VMo2PtSe8 (space group #10) by BEEF-vdW → mean density of states in a window of roughly ±0.4 eV centred on EF 0.573 states/eV per atom, spin polarization around the Fermi energy 27.53 %, largest atomic spin magnetic moment 1.405 μB
alpha-ThSi2-type LaSi2 (space group I41/amd) by LDA → mean density of states in a window of roughly ±0.4 eV centred on EF 0.537 states/eV per atom
Ti6Co5Fe (space group #71) by r²SCAN → mean density of states in a window of roughly ±0.4 eV centred on EF 0.563 states/eV per atom, spin polarization around the Fermi energy 60.36 %, largest atomic spin magnetic moment 1.464 μB
Sc6Zn6SnSi2 (space group C2/m) by r²SCAN → mean density of states in a window of roughly ±0.4 eV centred on EF 0.636 states/eV per atom
Pd8Sn2Bi (space group #12), uniaxial [100] strain of +1.6% by r²SCAN → mean density of states in a window of roughly ±0.4 eV centred on EF 0.421 states/eV per atom, strain energy per atom 0.873 meV per atom, uniaxial stress (tension positive) 1.087 GPa
SrAg2IrF8 (space group #10), using the BaAg2IrF8 cell parameters by optPBE-vdW → mean density of states in a window of roughly ±0.4 eV centred on EF 0.493 states/eV per atom, spin polarization around the Fermi energy -33.49 %, largest atomic spin magnetic moment 0.570 μB
Zr4NO (space group #109), uniaxial [001] strain of -3%, laterally clamped by r²SCAN (remark: doubtful: the average over energy may be far from the value at the Fermi level itself, and can even change the other way) → mean density of states in a window of roughly ±0.4 eV centred on EF 0.448 states/eV per atom
VSiC2 (space group #156), uniaxial [11-20] strain of +1%, laterally clamped by OFR2 → mean density of states in a window of roughly ±0.4 eV centred on EF 0.376 states/eV per atom
CaPdGe (space group #14), using the CaPdSi cell parameters by HSE12s → mean density of states in a window of roughly ±0.4 eV centred on EF 0.327 states/eV per atom
Ti3O (space group R32), at 4 GPa by r²SCAN → mean density of states in a window of roughly ±0.4 eV centred on EF 0.658 states/eV per atom
NbMoSi (space group #62), at 5 GPa by OFR2 → mean density of states in a window of roughly ±0.4 eV centred on EF 0.662 states/eV per atom
Sr4Ag6AlGa (space group #42) by PBEsol → mean density of states in a window of roughly ±0.4 eV centred on EF 0.556 states/eV per atom
Hf6NO (space group #147), ε_biax = +1% in the (0001) plane by PBEsol → mean density of states in a window of roughly ±0.4 eV centred on EF 0.559 states/eV per atom, strain energy per atom 3.079 meV per atom, average in-plane normal stress (+ tensile, − compressive) 2.823 GPa
LaFeO3 (space group #167), FM configuration by PBEsol → mean density of states in a window of roughly ±0.4 eV centred on EF 0.549 states/eV per atom, spin polarization around the Fermi energy -62.88 %, largest atomic spin magnetic moment 2.594 μB; vs experimental value: LaFeO3 (orthorhombic perovskite, Pnma): ordered moment = 4.6 μB (for Fe)
TaW3Mo4Ru4Pt4 (space group #71), ε_biax = -1.5% in the (001) plane by HSE06 → mean density of states in a window of roughly ±0.4 eV centred on EF 0.468 states/eV per atom, average in-plane normal stress (+ tensile, − compressive) -9.003 GPa
SrAuAl (space group Pnma), on the lattice of CaAuAl by PBEsol → mean density of states in a window of roughly ±0.4 eV centred on EF 0.436 states/eV per atom
Sn5S6Te4 (space group #156), ε_biax = +0.8% in the (0001) plane by rev-vdW-DF2 → mean density of states in a window of roughly ±0.4 eV centred on EF 0.398 states/eV per atom, average in-plane normal stress (+ tensile, − compressive) 0.678 GPa
Ag2Sb2MnSe6 (space group #5), C2 ordering, 67% unlike pairs by HSE06 → mean density of states in a window of roughly ±0.4 eV centred on EF 0.314 states/eV per atom, spin polarization around the Fermi energy 30.02 %, largest atomic spin magnetic moment 4.486 μB
Sn3Si5C8 (space group #156), at 1.5 GPa by rSCAN → mean density of states in a window of roughly ±0.4 eV centred on EF 0.170 states/eV per atom
PbHgTe2 (space group C2/m) by HSE06 → mean density of states in a window of roughly ±0.4 eV centred on EF 0.228 states/eV per atom
V2Mo2SeTe7 (space group #156), using the W2Mo2SeTe7 cell parameters by rev-vdW-DF2 → mean density of states in a window of roughly ±0.4 eV centred on EF 0.441 states/eV per atom, spin polarization around the Fermi energy -4.26 %, largest atomic spin magnetic moment 0.840 μB
WHfS2Te2 (space group #164), at 4.5 GPa by mBEEF → mean density of states in a window of roughly ±0.4 eV centred on EF 0.419 states/eV per atom
TiAg (space group #166) by SCAN → mean density of states in a window of roughly ±0.4 eV centred on EF 1.172 states/eV per atom
Fe5Al6 (space group #71), ε_biax = +0.5% in the (010) plane by r²SCAN → mean density of states in a window of roughly ±0.4 eV centred on EF 0.669 states/eV per atom, spin polarization around the Fermi energy -40.04 %, largest atomic spin magnetic moment 2.180 μB